Crystal; Space group; Case; Method; Remark; Result; expt.
Al4P2AsSb; Pmm2; -1% uniaxial strain along [010]; SevenNet-l3i5 (machine-learned potential); -; frequency of the lowest Γ-point optical mode (negative values denote imaginary frequencies) 74.99 cm⁻¹; -
As1 Ga1 In2 Sb2; Pm; -; DFT (LDA); doubtful: it includes the strain energy of another functional's geometry; heat of formation -0.1 eV/atom; -
Co1 Fe1 Sn2; P6/mmm; -; MACE-MPA-0 (machine-learned potential); without LO-TO splitting; highest optical phonon frequency at Γ 233 cm⁻¹; -
cubic perovskite RbPbI3; -; lattice fixed to that of CsPbI3; MS2; -; effective mass of electrons 0.16 m_e; -
Mo1 Se1 Te1; P63mc; -; HSE06@PBE; -; theoretical energy band gap 1.0 eV; -
Hf1 S2 Se2 Zr1; P3m1; biaxial ε_∥ = +1.2%, (0001) plane; LDA+SOC; doubtful: the gap is so narrow that the bands may be inverted; directionally averaged hole effective mass (harmonic mean) 0.401 m_e; -
TaVN2; P-6m2; P-6m2 order with 33% unlike pairs; SCAN; doubtful: it includes the strain energy of another functional's geometry; energy relative to the P3m1 ordering 20.90 meV atom⁻¹; -
Bi1 S1 Sb1 Te2; -; freestanding sheet; PBE0@PBE; -; theoretical energy band gap 2.3 eV; -
K1 O3 Ta1; Pm-3m; -; DFT-r2SCAN; -; V/N 13 Å3/atom; volume 12.69 Å³/atom (298 K, diffraction)
O6 Pb1 Sr1 Zr2; Amm2; lattice fixed to that of BaSrZr2O6; HSE06@PBE; -; theoretical energy band gap 4.9 eV; -
Hf1 O4 Si1; R-3m; -; DFT (LDA); -; V/N 23 Å3/atom; Hf1 O4 Si1 (I41/amd): volume 10.73 Å³/atom (diffraction)
BiAl3O6; R3; -; revPBE; -; theoretical smallest valence-to-conduction band gap at the same k-point 2.792 eV; -
As2 Ca1 Pd2; I4/mmm; biaxial ε_∥ = -3%, (001) plane; DFT (LDA); -; density of states N(E) averaged over approximately E_F ± 0.2 eV 0.439 states/eV per atom; -
Mo1 S1 Se1; C2/m; biaxial ε_∥ = -2%, (100) plane; PBE+D3(BJ); -; V/N 18 Å3/atom; -
Ge1 Pb3 Sn2; Cm; -; LAK; -; heat of formation 0.1 eV/atom; -
N4 O4 Sb1 Ta3; Cm; -; DFT-r2SCAN; -; average distance from the Sb site to its 6 nearest neighbors 2.076 Å; -
Cl7 Tl4; R-3m; under 4 GPa pressure; PET-MAD-S 1.6 (machine-learned potential); -; V/N 27 Å3/atom; -
C1 Hf1 W1 Zr1; P-6m2; lattice fixed to that of HfTiWC; LAK; -; density of states N(E) averaged over approximately E_F ± 0.2 eV 0.720 states/eV per atom; -
Fe2 Pd1 Ru1; P4/mmm; under 6 GPa pressure; DFT-r2SCAN; doubtful; V/N 13 Å3/atom; -
NiAs-type MoN; -; biaxial ε_∥ = -1%, (0001) plane; DFT-PBEsol; -; V/N 10 Å3/atom; unstrained MoN (P63mc): volume 10.01 Å³/atom (diffraction)
Hf2 O9 Sr3 Zr1; P4/mmm; -; DFT-PBE; doubtful: it includes the strain energy of another functional's geometry; heat of formation -3.3 eV/atom; -
Al1 O3 Y1; R3m; -; PBE+D3(BJ); -; directionally averaged hole effective mass (harmonic mean) 2.082 m_e; -
Ba1 Ni2 O8 Sb2; R3; -; CHGNet 0.3.0 (machine-learned potential); -; "modulus of rigidity (Hill average) 15.24 GPa; Young's modulus (Voigt–Reuss–Hill average) 38.59 GPa; Poisson's ratio (Voigt–Reuss–Hill average) 0.266; polycrystalline longitudinal elastic wave velocity v_l 2.999 km/s; speed of sound (shear waves, polycrystal) 1.694 km/s; θ_D from the mean sound velocity 227.2 K"; -
glaserite-type K3NaCr2O8; -; -; DFT-HSE06; -; theoretical smallest valence-to-conduction band gap at the same k-point 4.424 eV; -
Co1 Fe2; I4/mmm; -; DFT-PBEsol; not the ground state; V/N 11 Å3/atom; -
Hf1 O6 Zr2; C2; under uniaxial strain of -2.4% in the [100] direction; DFT-PBE; doubtful; directionally averaged hole effective mass (harmonic mean) 2.449 m_e; -
Al1 Li1 Ni2 O4; P4/nmm; -; PBE+U; -; maximum site-projected spin moment 1.750 μB; -
β-Ta2N; -; -; DFT-PBEsol; -; density of states N(E) averaged over approximately E_F ± 0.2 eV 0.343 states/eV per atom; -
Co1 Fe1 Ni1 Pt1; Pmmm; -; rev-vdW-DF2; doubtful: it includes the strain energy of another functional's geometry; heat of formation -0.1 eV/atom; -
Co1 Fe2 Ni8 Pt1; Amm2; under uniaxial strain of -1.2% in the [001] direction; PET-OMat-S (machine-learned potential); -; V/N 11 Å3/atom; -
As2 Ga2 Sr1; P21/c; biaxial ε_∥ = -3%, (001) plane; revPBE+D3(BJ); doubtful: the k-points may have missed a band edge, or a crossing of bands; directionally averaged hole effective mass (harmonic mean) 0.734 m_e; -
Hf1 O6 Sn1 Sr2; C2/m; under 8 GPa pressure; MACE-MPA-0 (machine-learned potential); -; V/N 13 Å3/atom; -